{"formula": "7 at.% F-doped silica glass (SiOF) modeled as Si36F8O68", "case": "reaction Si-O + H2O → Si-OH + H-O of one molecule with one Si-O bond, single typical site: bond length 1.63 Å, Si under attack with 4 O neighbors, departing O with 2 Si neighbors and a bond angle of 130°", "xc": "r²SCAN on r²SCAN+rVV10 geometries", "remark": "barely checked against measurements; the glass is a bond-switching model; probably about 0.2 eV too low, to judge by coupled cluster on molecules", "saddle-point energy (isolated molecule + pristine glass taken as zero) [eV]": 1.53, "barrier height from the molecule's lowest-energy configuration adjacent to the bond [eV]": 1.08}
{"formula": "an isolated pair of neutral Cl and Ag atoms", "case": "lowest electronic state found, classical scattering by the repulsive part of the potential, by centre-of-mass energy", "xc": "scalar-relativistic LDA", "remark": "not checked against measurements", "transport cross section at 100 eV [Å²]": 3.77, "transport cross section at 300 eV [Å²]": 2.37, "transport cross section at 1000 eV [Å²]": 1.28, "transport cross section at 3000 eV [Å²]": 0.624}
{"formula": "ZrO2", "sg": "P42/nmc", "case": "Sb on Zr's site", "xc": "r²SCAN with HSE06 band edges", "remark": "this method missed its lab check on levels", "zero-phonon energy for hole capture at a centre of charge -1 [eV]": 3.16, "lattice relaxation energy for hole capture by the -1 charge state [eV]": 1.09, "average phonon energy for hole capture in charge state -1 [meV]": 56, "lower-bound estimate of the Huang–Rhys parameter S for hole trapping in charge state -1": 19.6, "crossing-point barrier for nonradiative multiphonon hole capture by the center in charge state -1 [eV]": 0.98, "emission FWHM at 300 K for hole capture in charge state -1 [eV]": 0.65}
{"formula": "InGaZnO4 (amorphous, low density, 5.24 g/cm³)", "case": "O atom (bonded to 2 In and 1 Ga; 2.85 Å from the defect) at an O vacancy holding one H (charge +1; as H on metal; the missing O was bonded to 2 In and 1 Ga; nearest metals Ga at 1.8 Å, In at 2.3 Å, In at 2.4 Å, Ga at 3.3 Å and In at 3.4 Å)", "xc": "HSE06 on r²SCAN geometries", "remark": "such values missed their lab check; a learned potential made the glass", "nuclear quadrupole coupling constant C_Q of ¹⁷O [MHz]": 5.26}
{"formula": "MoO2Cl2 on the (110) surface of molybdenum", "xc": "optB88-vdW//rev-vdW-DF2", "remark": "the same calculation in rev-vdW-DF2 missed its lab check on binding energies", "harmonic ΔG_ads at 200 °C, 10 Pa [eV]": -3.54, "harmonic ΔG_ads at 300 °C, 10 Pa [eV]": -3.25, "harmonic ΔG_ads at 400 °C, 10 Pa [eV]": -2.97}
{"formula": "K single atom on defective free-standing 1H-WSe2 monolayer with one missing W atom", "xc": "r²SCAN+rVV10", "remark": "this method missed its lab check", "binding strength at the deepest site, measured from the isolated atom (positive if bound) [eV]": 2.95, "energy of the transition state for crossing the sheet, with the free atom as zero [eV]": -0.18, "ΔE at the most stable site vs. bulk K [eV]": -2.03, "E_f of the penetration transition state (μ_K = bulk K) [eV]": 0.74, "energy of the lowest-energy site referenced to the adatom on the pristine sheet [eV]": -1.73, "transition-state energy of through-layer migration, adatom on the pristine layer as reference [eV]": 1.04}
{"formula": "gas-phase dissociation MoCpH(CO) → MoCp(CO) + H", "xc": "r²SCAN-D4//ωB97X-D3(BJ)", "remark": "not checked against measurements; a ground state's spin is unsure", "bond dissociation energy at 0 K [eV]": 2.68}
{"formula": "CsCl-type ReTi", "lab value": "a = 3.104 Å (diffraction)", "xc": "RPBE", "lattice parameter a [Å]": 3.1356}
{"formula": "substitutional palladium on an titanium site in a-TiN", "case": "averaged over the different sites", "xc": "RPBE on r²SCAN geometries", "remark": "not checked against measurements; a learned potential made the glass; some hops end in hardly any well; sites were chosen for an easy hop of the host's atom", "hopping barrier to a neighbouring vacant Ti site [eV]": 0.44, "activation energy offset from titanium self-diffusion by vacancy hopping (migration energy difference minus vacancy binding energy) [eV]": -0.49}
{"formula": "gaseous AlH(NHMe)", "case": "name: hydrido(methylamido)aluminium", "xc": "ωB97M-V//ωB97X-D3(BJ)", "remark": "not checked against measurements", "vertical IE [eV]": 7.47, "IE_ad [eV]": 6.61, "vertical electron affinity (VEA) [eV]": 0.70, "EA (adiabatic) [eV]": 1.08, "anion VDE [eV]": 1.34}
{"formula": "the gas-phase dissociative electron attachment e⁻ + NbCl4(SMe) → NbCl3(SMe) + Cl⁻", "xc": "r²SCAN-D4//ωB97X-D3(BJ)", "remark": "not checked against measurements", "thermodynamic threshold (T = 0 K) [eV]": -0.46}
{"formula": "a-InGaO (In:Ga = 1:5)", "case": "O atom (bonded to 3 Ga at 1.81 to 2.04 Å), no defects, quench #2", "xc": "DFT (r2SCAN)", "remark": "such values missed their lab check; a learned potential made the glass", "nuclear quadrupole coupling constant C_Q of ¹⁷O [MHz]": 4.81, "quadrupole asymmetry parameter η": 0.51}
{"formula": "a-In–Ga–Zn–O with cation ratio In:Ga:Zn = 2:1:3", "case": "O atom (bonded to 1 In, 1 Ga and 1 Zn; 3.28 Å from the defect) at an O vacancy holding one H (charge +1; as H on metal; the missing O was bonded to 1 In and 2 Zn; nearest metals Zn at 2.0 Å, Zn at 2.2 Å, In at 2.5 Å, Zn at 3.0 Å and In at 3.1 Å)", "xc": "DFT (r2SCAN)", "remark": "not checked against measurements; a learned potential made the glass; without the cell's charged background, about 0.2 eV higher per unit of positive charge; with the core hole its sign may differ", "ΔEB(O 1s, initial state) with respect to the pristine-film O average [eV]": -0.63, "change in the atom's initial-state O 1s binding energy on introducing the defect [eV]": -0.40}
{"formula": "bare AlN (10-10) substrate", "case": "C atom (bonded to 3 H and In, and to Al of the surface; one of 2 alike) of intact adsorbed InMe3, surface coverage 1.08 nm⁻²", "xc": "r²SCAN+rVV10", "remark": "partly dissociated, with a bond stretched by over 18%; at best metastable, as a reacted form is lower", "shortest C-H bond distance [Å]": 1.09, "distance from C to its farthest bonded H neighbor [Å]": 1.11, "bond distance R(C–In) [Å]": 2.56, "C(adsorbate)-Al(surface) bond distance [Å]": 2.07, "z − z(top heavy atom of the adsorbate-free surface) [Å]": 2.1}
{"formula": "amorphous In-Ga-Zn oxide (In:Ga:Zn = 1:2:1)", "case": "H atom (neighbours Ga at 1.58 Å (which has 3 O), In at 2.01 Å (5 O); nearest O at 2.46 and 2.72 Å) at an O vacancy holding two H (charge +2; as one H on metal and a hydroxyl; the missing O was bonded to 1 In, 2 Ga and 1 Zn; nearest metals Ga at 1.7 Å, Ga at 2.2 Å, In at 2.4 Å, Zn at 2.5 Å and Zn at 3.6 Å)", "xc": "HSE06 on r²SCAN geometries", "remark": "such values missed their lab check, which had only other elements; a learned potential made the glass", "nuclear quadrupole coupling constant C_Q of ²H [MHz]": 0.079, "quadrupole asymmetry parameter η": 0.31}
{"formula": "a-InZnO (In:Zn = 1:3)", "case": "Zn atom (bonded to 4 O; 2.90 Å from the defect) at an O vacancy holding one H (charge -1; as H on metal; the missing O was bonded to 1 In and 3 Zn; nearest metals Zn at 1.5 Å, Zn at 2.0 Å, Zn at 2.1 Å, In at 2.1 Å and In at 3.5 Å)", "xc": "LAK on r²SCAN geometries", "remark": "such values missed their lab check; a learned potential made the glass; it may ionize in a larger cell; metals trap two of the electrons, and in HSE06 such forms are almost never as stable as charge +1", "⁶⁷Zn NQCC (C_Q) [MHz]": 17.5}